RbPd2Se3 in R-3m, #166
functional: r2SCAN+rVV10
D_calc: 5.72 g cm⁻³
decomposition energy (negative if stable): 0 meV/atom
atomisation energy per atom: 3.66 eV per atom

Eu2SnF6 in I4/mmm, #139
functional: r2SCAN+rVV10
volume per atom: 16.1 Å³/atom

PON in P32, #145
functional: HSE06
calculated band gap: 7.13 eV

LaCu4Ga in Cmmm, #65
functional: r2SCAN
calculated band gap: 0.00 eV

NaBaP in P-62m, #189, temperature: 300
functional: Boltzmann equation in PET-MAD (on a structure that the potential relaxed and DFT didn't)
orientationally averaged κ_ph at T = 300 K from the BTE with MLIP force constants: 2.10 W/(m·K)
κ_L along the highest-κ_L direction (BTE, MLIP, 300 K): 2.60 W/(m·K)
lattice thermal conductivity along the least conductive direction at 300 K (BTE, machine-learned potential): 1.80 W/(m·K)
ratio of largest to smallest principal lattice thermal conductivity at 300 K from the phonon Boltzmann equation with a machine-learnt potential: 1.45
average isotopically pure lattice thermal conductivity at 300 K (BTE, machine-learning potential): 2.10 W/(m·K)
average phonon linewidth-to-frequency ratio at 300 K from the Boltzmann transport equation with a machine-learned interatomic potential: 2.5 %

CrSiTe3 in P-31m, #162
functional: r2SCAN+rVV10
maximum local magnetic moment: 3.21 μB
magnetization: 0.00 T
energy advantage of parallel spin alignment over the best alternative arrangement: -2 meV per magnetic atom
measured: CrSiTe3 (layered rhombohedral, R-3): ordered moment = 2.86 μB (single crystal, for Cr, 2 K, dc magnetization); CrSiTe3 (R-3): saturation moment per atom = 0.56 μB (single crystal, 2 K, vibrating sample magnetometry)

PbB2O4 in R-3, #148
functional: r2SCAN
high-frequency dielectric constant: 3.40
frequency of the lowest Γ-point optical mode: 37 cm⁻¹
highest Γ-point phonon frequency including LO–TO splitting: 1499 cm⁻¹

TlSe in Fm-3m
functional: PBEsol
D_calc: 8.98 g cm⁻³
DOS at the Fermi level: 0.51 per eV per atom
measured: TlSe (tetragonal, I4/mcm): density = 8.15 g/cm³